First-principles data

crystal, space group, system, method, remark, result, experiment
potassium hafnium tungsten fluoride (K₂HfWF₁₂), #65, -, GGA-PBE, -, volume 19 Å³/atom, -
titanium dioxide, #62, under +0.75% shear between [100] and [001], GGA-PBEsol, -, energy relative to the unstrained cell 0.055 meV/atom; shear stress 0.176 GPa, -
quartz-type germanium dioxide, -, -, LDA, -, computed smallest direct gap 3.167 eV, "band gap 6.6 eV (hexagonal, quartz type)"
zinc-blende aluminum phosphide, #216, "under biaxial strain of +1.6% in the (110) plane, other dimensions fixed", GFN1-xTB (tight binding), -, "energy relative to the unstrained cell 5.277 meV/atom; mean in-plane stress, positive in tension 2.399 GPa", -
SbBAs₂, #164, -, rev-vdW-DF2, -, formation energy 0.3 eV/atom, -
Sn₂CGe, #8, -, GGA-PBE, -, formation energy 0.6 eV/atom, -
Sn3Se5S, -, "sheet, +1% biaxial strain in its plane", LDA, -, ionization potential 6.5 eV, -
InSbSe3, R3m, "+1.5% biaxial strain in the (0001) plane, other dimensions held", r²SCAN+D3(BJ), -, mean distance to the nearest neighbour 2.773 Å; shortest distance from In to its first shell of neighbours 2.681 Å; longest distance from In to its first shell of neighbours 2.937 Å, -
Mg2TiMnO6, P4/mmm, -, GGA-PBE, not the ground state, largest spin moment on one atom 2.624 μB, -
HfPtSSe3, -, "sheet, +3% biaxial strain in its plane", GGA-PBE, doubtful, ionization potential 5.6 eV, -
LiInHf2O6, R3, -2% uniaxial strain along [0001], WC, -, computed smallest direct gap 3.909 eV, -
rock-salt zinc sulfide, -, -, GGA-PBE, doubtful, density of states within about 0.2 eV of the Fermi level 0.115 states/eV per atom, -
hafnium titanate, #88, keeping the HfZrO₄ lattice, GGA-PBEsol, -, computed band gap 3.1 eV, "HfTiO4 (orthorhombic, Pbcn): optical gap 3.42 eV (nanostructure, nanocrystalline sputtered film, allowed indirect transition, optical transmission)"
Na2Sb2TeSe3, Pm, -3% biaxial strain in the (001) plane, GW (G0W0 from PBE), -, computed band gap 1.3 eV, -
GeSi₄C₅, #160, -, r²SCAN+rVV10, doubtful: it includes the strain energy of another functional's geometry, formation energy 0.5 eV/atom, -
Hf3ZrN4, Pm-3m, -, GGA-PBEsol, -, density of states within about 0.2 eV of the Fermi level 0.308 states/eV per atom; shear modulus (Hill average) 170.8 GPa; Young's modulus (Hill average) 427.6 GPa; elastic constant C11 649.2 GPa; elastic constant C12 106.7 GPa; elastic constant C44 124.1 GPa, -
copper indium gallium oxide (Cu₂InGaO₄), #164, +2.4% isotropic strain within the (0001) plane, MACE-MPA-0+D3(BJ) (machine-learned potential), -, "energy relative to the unstrained cell 9.603 meV/atom; mean in-plane stress, positive in tension 4.964 GPa", -
GdCo₂SiC, #63, -, PBE+U, -, lattice constant a 3.765 Å; lattice constant b 10.50 Å; lattice constant c 6.743 Å, -
MoSSe, #187, +1% isotropic strain within the (0001) plane, PBE+D3(BJ), without LO-TO splitting, highest zone-center phonon 450 cm-1, "MoSSe (P3m1): highest zone-centre phonon 442 cm⁻¹ (film, 1 layer, 10 K, Raman)"
sodium chloride, -, -, HSE06@PBE, -, computed smallest direct gap 6.492 eV, "band gap 8.5 eV (rock-salt, approximate)"
scandium indium nitride (Sc₂InN₃), #164, -, GGA-PBEsol, -, elastic constant C33 384.9 GPa; elastic constant C44 102.3 GPa; Poisson's ratio (Hill average) 0.244; longitudinal speed of sound in a polycrystal 7.917 km/s; transverse speed of sound in a polycrystal 4.608 km/s; elastic Debye temperature 672.1 K, -
titanium orthosilicate, #3, +2.25% uniaxial strain parallel to [010], PBE0, -, computed band gap 6.4 eV, -
SnGe3, P-3m1, +1.6% biaxial strain in the (0001) plane, GFN1-xTB (tight binding), -, "energy relative to the unstrained cell 4.458 meV/atom; mean in-plane stress, positive in tension 1.603 GPa", -
zirconium molybdenum nitride (Zr₂MoN₃), #164, -2.4% uniaxial strain parallel to [0001], GGA-PBEsol, -, "density of states within about 0.2 eV of the Fermi level 0.530 states/eV per atom; energy relative to the unstrained cell 4.969 meV/atom; uniaxial stress, positive in tension -5.926 GPa", -
Ga₅Al₅C₆As₂, #156, -, GGA-PBEsol, -, formation energy 0.2 eV/atom, -
tungsten molybdenum telluride (WMoTe₄), #187, -, PBE+D3(BJ), doubtful, hole mass (harmonic mean over directions) 1.383 m_e, -
Sb₃AsS₃, #160, -, rSCAN, -, electron effective mass 1.62 m_e, -
chromium tantalate, #63, -, GGA-PBE, doubtful, hole mass (harmonic mean over directions) 2.616 m_e, -
In2Ga4As5Sb, P3m1, -1% uniaxial strain along [11-20], GGA-PBE, -, computed band gap 0.0 eV, -
indium carbide (InC), #186, -, LDA, -, density of states within about 0.2 eV of the Fermi level 0.668 states/eV per atom; mean Fermi velocity 4.867 10⁵ m/s, -
Zn5Se2Te3, C2/m, -, GGA-PBEsol, doubtful: it includes the strain energy of another functional's geometry, formation energy -0.2 eV/atom, -
Bi, P4/nmm, at 0.5 GPa, GGA-PBEsol, doubtful, mean Fermi velocity 13.47 10⁵ m/s, -